At the rVV10 level, δ-Sb2Te (-0.8% uniaxial strain along [1-100]) shows a lowest ω_opt(Γ) (< 0 if imaginary) of 25.49 cm⁻¹.

According to HSE06+D3(BJ), ScSbSe3 (space group P2_1/m, #11) (+1% uniaxial strain along [100]) has a theoretical minimum direct band gap of 1.281 eV, an E_strain of 0.591 meV/atom and a stress along the uniaxial loading direction (positive for tension) of 0.743 GPa.

At the DD-RSH-CAM level, cubic dicalcium stannide (space group Fm-3m, #225) (-1% uniaxial strain along [001]) shows a theoretical band gap of 0.97 eV. In experiments on unstrained Ca2Sn (PbCl2 type, Pnma), the band gap is 0.9 eV.

At the HSEsol level, CaAg2Sn3 intermetallic (space group P6/mmm, #191) (remark: without LO-TO splitting) shows a highest optical phonon frequency at Γ of 189 cm⁻¹.

According to DFT-r2SCAN, Ti2V3Pd intermetallic (space group R-3m, #166) has a lowest ω_opt(Γ) (< 0 if imaginary) of 157.2 cm⁻¹.

According to vdW-DF-C09, Na2Al2PoTe3 (space group Fmm2, #42) (remark: doubtful) has a hole conductivity effective mass (directional harmonic mean) of 0.434 m0.

According to r2SCAN+D3(BJ), Ge3S4Se2 (space group P3m1, #156) has a lowest ω_opt(Γ) (< 0 if imaginary) of 22.30 cm⁻¹.

According to r2SCAN+rVV10, AuVO3 (gold vanadium oxide) (space group R-3, #148) has a me* of 2.70 m0.

According to DFT-r2SCAN, copper aluminum diselenide (space group P6_3/mmc, #194) has a V/N of 22.0 Å³ per atom. In experiments on CuAlSe2 (I-42d), the volume is 21.54 Å³/atom (diffraction).

At the PET-MAD-S 1.6 (machine-learned potential) level, TaNbMo2C3 (space group R3m) shows a shear modulus (VRH average) of 114.9 GPa, an isotropic Young's modulus in the Voigt–Reuss–Hill (VRH) scheme of 299.3 GPa, a c11 of 417.7 GPa, a c12 of 150.5 GPa, a c13 of 183.1 GPa and a c33 of 408.3 GPa.

At the DFT-HSE06 level, InFeB2O6 (space group R-3, #148) (remark: not the ground state) shows a lowest ω_opt(Γ) (< 0 if imaginary) of 181.1 cm⁻¹.

At the rev-vdW-DF2 level, CaLiP (calcium lithium phosphide) (space group P6_3/mmc, #194) shows a V/N of 19.0 Å³ per atom.